DFT results

SrPdAs (P63/mmc); HSE06; volume: 23.7 Å³ per atom
BaSrBiTaO6 (R3); PBEsol (remark: doubtful); hole mass (harmonic mean over directions): 0.543 m_e
SrTi2N3 (Immm); HSE06; energy of formation: -1.53 eV per atom
ordered Ba0.5Sr0.5Ni2 (Immm); r2SCAN (remark: without LO-TO splitting); top optical phonon: 266 cm⁻¹
Zr3RhGa3Ge2 (P-62m); PBEsol; energy of formation: -0.70 eV per atom
TaPt2S3Se3 (P3m1); rVV10; lowest optical phonon at the zone centre (negative if imaginary): 22.53 cm⁻¹
InAlBAs3 (P3m1); LDA; volume: 20.9 Å³ per atom
TiRh2 (Cmmm); LDA; density of states within about 0.2 eV of the Fermi level: 0.710 states/eV per atom
BaTiAs2O8 (P-3); HSE06; energy of formation: -2.18 eV per atom
TaCo3Zn2 (P4/mmm); PET-OMat-S (machine-learned potential); volume: 12.8 Å³ per atom
orthorhombic CuGeO3 (Pmma); rVV10 (remark: not the ground state; without LO-TO splitting); top optical phonon: 783 cm⁻¹ [experimental value: highest zone-centre phonon = 880 cm⁻¹ (orthorhombic, powder, 300 K, FT-Raman spectroscopy)]
BaSrLa4Mg2O10 (I422); r2SCAN+D3(BJ)-ATM; mean electron mass: 0.90 electron masses
AuAsO4 (I-4); mBJ (remark: doubtful); hole mass (harmonic mean over directions): 6.121 m_e
Ag2Al2STeSe2 (C2), (001) biaxial strain, ε = -1%; PET-OMAD-S (machine-learned potential); volume: 24.3 Å³ per atom
La2AgNiSb2 (P-6m2); r2SCAN; resistivity times mean free path, ρλ (along c): 37.45 10⁻¹⁶ Ω m²
HfNbGe2 (R-3m); PBEsol; energy of formation: -0.41 eV per atom
Mo6AlGe (Pm-3); r2SCAN; energy of formation: -0.22 eV per atom
SrSiAs2 (I-42d); r2SCAN; computed band gap: 1.15 eV
Ba4AuGa (P4/mmm); r2SCAN; Drude plasma energy (mean over directions): 3.014 eV; Drude plasma energy (in the basal plane): 3.302 eV; Drude plasma energy (along c): 2.332 eV; resistivity times mean free path, ρλ (mean over directions): 20.63 10⁻¹⁶ Ω m²; resistivity times mean free path, ρλ (in the basal plane): 17.35 10⁻¹⁶ Ω m²; resistivity times mean free path, ρλ (along c): 33.16 10⁻¹⁶ Ω m²
Cd6Te3S2Se (Cm); HSE06; computed band gap: 1.46 eV
silver(III) oxide (Ag2O3) (Fdd2); PBE0; computed smallest direct gap: 2.645 eV
Ca3Zn (Pm-3m); HISS; lowest optical phonon at the zone centre (negative if imaginary): 56.90 cm⁻¹
CaMgS2 (P4/mmm); r2SCAN (remark: without LO-TO splitting); top optical phonon: 330 cm⁻¹
TaIrSi (F-43m); r2SCAN; lattice constant a: 5.921 Å; density: 12.84 g/cm³; mean distance to the nearest neighbour: 2.564 Å; shortest distance from Ta to its first shell of neighbours: 2.564 Å; longest distance from Ta to its first shell of neighbours: 2.564 Å
Rh2Cu3 (R-3m), +1.5% biaxial strain in the (0001) plane, other dimensions held; HSE03; density of states within about 0.2 eV of the Fermi level: 0.674 states/eV per atom; energy relative to the unstrained cell: 7.358 meV/atom; mean in-plane stress, positive in tension: 5.834 GPa
barium diphosphate (Ba2P2O7) (C2/m); r2SCAN+D3(BJ); computed smallest direct gap: 5.577 eV
InCl2I (C2/m); rVV10; volume: 35.6 Å³ per atom
Ba3Sc2S6 (I4/mmm), fixed Ba3Lu2S6 cell; r2SCAN-L; computed band gap: 1.47 eV
Ga4SnSb2Te (I-42m), at a pressure of 8 GPa; LDA (remark: without LO-TO splitting); top optical phonon: 275 cm⁻¹
Sc2CrAuC (P4/mmm), at a pressure of 4 GPa; mBEEF; density of states within about 0.2 eV of the Fermi level: 0.452 states/eV per atom; spin polarisation near the Fermi level: 11.02 %
Ag3TiAl4 (P4/mmm); PBEsol; computed band gap: 0.00 eV
Ba2HgO2Cl2 (C2/m); LDA (remark: doubtful: it includes the strain energy of another functional's geometry); energy of formation: -2.32 eV per atom